{"formula": "Ni4AuS8", "sg": "F-43m", "xc": "r²SCAN", "permittivity at 633 nm (ε1)": -0.31, "permittivity at 633 nm (ε2)": 16}
{"formula": "ZrNbPd14", "sg": "P4/mmm", "xc": "r²SCAN", "plasma frequency [eV]": 3.88, "rms Fermi velocity [×10⁵ m/s]": 3.12, "resistivity times mean free path [×10⁻¹⁶ Ω m²]": 13.2, "lowest plasma frequency [eV]": 3.14, "highest plasma frequency [eV]": 4.20, "resistivity times mean free path along best axis [×10⁻¹⁶ Ω m²]": 12.0}
{"formula": "Na2LiRhH4", "sg": "Cmcm", "xc": "r²SCAN", "quadrupole coupling size (Li) [MHz]": 0.169, "highest NQR line (Li) [MHz]": 0.094, "field gradient Vzz (Rh) [×10²¹ V/m²]": 19.6, "field gradient's asymmetry (Rh)": 0.02}
{"formula": "ordered Pd3In0.75Ga0.25", "sg": "P4/mmm", "xc": "r²SCAN", "states at the Fermi level per eV per atom of its element (Pd 4d)": 0.74, "states at the Fermi level per eV per atom of its element (In 5s)": 0.18, "states at the Fermi level per eV per atom of its element (In 5p)": 0.16, "states at the Fermi level per eV per atom of its element (Ga 4s)": 0.20, "states at the Fermi level per eV per atom of its element (Ga 4p)": 0.15}
{"formula": "Ba4CaInAl5", "sg": "P-6m2", "xc": "r²SCAN", "energy of formation [eV per atom]": -0.35}
{"formula": "intermetallic Sr5Ga2Bi", "sg": "I4/mcm", "xc": "r²SCAN", "states at the Fermi level [per eV per atom]": 0.37}
{"formula": "Co3Se4O10Cl2", "sg": "C2/m", "xc": "r²SCAN+U", "effective density of valence states at 300 K [per cm³]": 1.2e+20, "distance to the next valence band of its spin [eV]": 0.07, "distance to the valence top of the other spin [eV]": 0.09}
{"formula": "Rh", "sg": "Cmcm", "xc": "r²SCAN", "reflectance (450 nm) [%]": 76, "reflectance (550 nm) [%]": 77, "reflectance (633 nm) [%]": 78, "reflectance (650 nm) [%]": 79}
{"formula": "Cu2Ga2Se3S", "sg": "C2", "xc": "HSE", "calculated least direct gap [eV]": 1.54, "calculated band gap with spin-orbit coupling [eV]": 1.53, "measured": "CuGaS0.5Se1.5 (alloy, I-42d): band gap 1.87 eV (experimental value quoted from Samanta), optical gap 1.67 eV (absorption)"}
{"formula": "intermetallic BaMg4Zn4", "sg": "P42/nmc", "xc": "r²SCAN", "bulk modulus [GPa]": 40}
{"formula": "LaCu2In", "sg": "Fm-3m", "xc": "r²SCAN", "energy of formation [eV per atom]": -0.29}
{"formula": "C12H10O2PbS2", "sg": "P21/c", "xc": "r²SCAN+rVV10", "mean electron mass [electron masses]": 0.72}
{"formula": "Pm3DyO6 (promethium dysprosium oxide)", "sg": "R-3", "xc": "r²SCAN", "energy of formation [eV per atom]": -3.73}
{"formula": "MgFeSi2O6", "sg": "C2/c", "xc": "r²SCAN+U shifted to the HSE06 gap", "onset of direct absorption at 1 per μm [eV]": 3.85, "calculated onset above band gap [eV]": 0.38, "onset of direct absorption at 10 per μm [eV]": 6.56, "direct absorption at 589 nm [per μm]": 0.00, "efficiency of an ideal solar cell 0.5 μm thick by direct absorption [%]": 0.1}
{"formula": "intermetallic ScAgGa", "sg": "Imm2", "xc": "r²SCAN", "electrons per atom (filled shells, Sc 3d)": 1.8, "band centre from the Fermi level (filled shells, Sc 3d) [eV]": -1.92, "electrons per atom (filled shells, Ag 4d)": 9.7, "band centre from the Fermi level (filled shells, Ag 4d) [eV]": -5.54, "electrons per atom (filled shells, Ga 4s)": 1.3, "band centre from the Fermi level (filled shells, Ga 4s) [eV]": -6.73}
{"formula": "Ta3V(PO4)6", "sg": "P1", "xc": "r²SCAN+U shifted to the HSE06 gap", "refractive index at 589 nm (at 45° from c)": 1.72, "refractive index at 589 nm (at 32° from b)": 1.73, "refractive index at 589 nm (at 3° from a)": 1.74}
{"formula": "Y4SbTe3", "sg": "Cmmm", "xc": "r²SCAN+rVV10", "elastic constant (C44) [GPa]": 16.8, "elastic constant (C55) [GPa]": 74.9, "elastic constant (C66) [GPa]": 17.1}
{"formula": "red bronze KMo3O9", "xc": "HSE", "calculated band gap [eV]": 1.10}
{"formula": "C20H36N4O4P2S4", "sg": "P-1", "xc": "r²SCAN+rVV10", "volume [Å³ per atom]": 9.9}
{"formula": "AcSi3N5", "sg": "P212121", "xc": "r²SCAN", "volume [Å³ per atom]": 12.3}
{"formula": "PbBAsO5", "sg": "P31", "xc": "r²SCAN", "bulk modulus [GPa]": 91}
{"formula": "intermetallic TaV5Pt2", "sg": "P-4m2", "xc": "r²SCAN", "states at Fermi level with spin-orbit coupling [per eV per atom]": 0.92, "cohesive energy with spin-orbit coupling [eV/atom]": 5.61}
{"formula": "intermetallic Ta4NbV", "sg": "C2/m", "xc": "r²SCAN", "quadrupole coupling size (V) [MHz]": 1.14, "highest NQR line (V) [MHz]": 0.233}
{"formula": "La3Au2Zn2Ge4 (lanthanum gold zinc germanide)", "sg": "Immm", "xc": "r²SCAN", "mean interband ε2 from 800 to 2500 nm": 23}